crystal & symmetry & method & remark & result & lab value \\
\hline
Ba3TeSe2 & P-3m1 & r2SCAN+rVV10 & - & elastic modulus c11 64.7 GPa; elastic modulus c12 20.1 GPa; elastic modulus c13 28.0 GPa; elastic modulus c33 56.7 GPa; elastic modulus c44 30.8 GPa; elastic modulus c14 11.2 GPa & - \\
ScNi9Zn2 & P4/mmm & DFT (r2SCAN) & - & atomic volume 11.5 Å³/atom & - \\
Ag2Cu(NO3)4 & P-1 & hybrid DFT (HSE06) & - & calculated lowest direct bandgap 3.50 eV & - \\
AuGaSb & P-1 & DFT (r2SCAN) & - & interband ε_2 at 3 eV 12; interband ε_2 at 5 eV 4.2 & - \\
InCr3Te3 & P63/m & DFT (r2SCAN) & - & largest local spin moment inside an integration sphere 3.47 μ_B & - \\
Zr7Co3 & P63mc & DFT (r2SCAN) & - & CIELAB lightness 82; CIE a* -1; b* value 3; C* value in CIELAB color space 3 & - \\
DyPdSn & Pnma & DFT (r2SCAN) & - & elastic modulus c11 150 GPa; elastic modulus c12 53.8 GPa; elastic modulus c13 62.1 GPa; elastic modulus c22 167 GPa; elastic modulus c23 109 GPa; elastic modulus c33 167 GPa & - \\
YCrO4 & I4_122 & r2SCAN+U & - & Curie temperature 42 K; magnetic ordering temperature in the mean-field approximation 60 K; Curie–Weiss temperature 60 K; magnon band width 59 meV; spin-wave stiffness coefficient 89 meV Å²; magnetic exchange stiffness (A_ex) 0.45 pJ/m & YCrO4 (I41/amd): Curie temperature = 9.2 K (by magnetic susceptibility) \\
Rh2Sn & Pnma & DFT (r2SCAN) & - & unscreened Drude plasma energy 2.91 eV; minimum unscreened ħω_p over polarizations 2.56 eV; energy of the lowest plasmon mode 20.41 eV; plasmonic figure of merit −ε′/ε″ at 633 nm 0.33; solar absorptivity of the opaque material 39 %; visible light transmission (VLT) through a 10 nm film 24 % & - \\
La2PtAu3Zn4 & P-4m2 & DFT (r2SCAN) & - & unscreened Drude plasma energy 4.15 eV; minimum unscreened ħω_p over polarizations 3.14 eV; energy of the lowest plasmon mode 11.13 eV; plasmonic figure of merit −ε′/ε″ at 633 nm 0.57; solar absorptivity of the opaque material 32 %; visible light transmission (VLT) through a 10 nm film 30 % & - \\
Sr2Mg15Zn2 & R-3m & DFT (r2SCAN) & - & unscreened Drude plasma energy 3.81 eV; minimum unscreened ħω_p over polarizations 3.52 eV; energy of the lowest plasmon mode 10.33 eV; plasmonic figure of merit −ε′/ε″ at 633 nm 1.4; solar absorptivity of the opaque material 20 %; visible light transmission (VLT) through a 10 nm film 23 % & - \\
Sr2FeIr & R3m & r2SCAN+rVV10 & - & electronic DOS at the Fermi energy 0.56 per eV per atom & - \\
Sc2GaS4 & Fd-3m & DFT (r2SCAN) & - & Re ε_r at 633 nm wavelength 4.2; ε_2 at 633 nm 0.87 & - \\
RbLiFeBr4 & I-4 & r2SCAN+U+rVV10 & - & calculated energy gap 2.75 eV & - \\
Nb2CoIr5 & Amm2 & DFT (r2SCAN) & - & V_zz(Co) -2.35 ×10²¹ V/m²; η_Q(Co) 0.29; Co quadrupolar coupling magnitude 23.9 MHz; position of the highest-frequency peak in the cobalt NQR spectrum 5.07 MHz & - \\
tetragonal antiperovskite Cr3AsN & - & DFT (r2SCAN) & - & interband ε_2 at 3 eV 15; interband ε_2 at 5 eV 9.5 & - \\
ScAgGa & Imm2 & DFT (r2SCAN) & - & ρλ product along the least favorable axis 25.0 ×10⁻¹⁶ Ω m² & - \\
hexagonal Laves phase YbRu2 & - & DFT (r2SCAN) & - & average Bader volume per Yb atom 14.4 Å³; average Bader volume per Ru atom 18.7 Å³ & - \\
Li2MgHfO4 & I-4m2 & DFT (r2SCAN) & - & energy above the hull (EAH) 13 meV atom⁻¹; cohesive energy E_c 5.81 eV per atom; density ρ 5.95 g cm⁻³; formation enthalpy with spin-orbit coupling -2.984 eV per atom & - \\
YVGe & P4/nmm & DFT (r2SCAN) & - & mean ε2 over 800–2500 nm (interband only, no Drude term) 20 & - \\
VIr & Cmcm & DFT (r2SCAN) & metallic, and in good metals electrons carry most of the heat & K/μ 2.15; longitudinal sound velocity 5.68 km/s; transverse sound velocity 3.04 km/s; average sound velocity 3.40 km/s; θ_Debye 423 K; minimal lattice thermal conductivity (k_min) 1.1 W/(m K) & - \\
SrMgAu & P4/nmm & DFT (r2SCAN) & - & Re ε_r at 633 nm wavelength -12; ε_2 at 633 nm 14 & - \\
La4AsNSe2 & P2/m & r2SCAN+rVV10 & - & Re ε_r at 633 nm wavelength 4.0; ε_2 at 633 nm 1.3 & - \\
Hf2CSb & R-3m & DFT (r2SCAN) & - & atomic volume 17.6 Å³/atom & - \\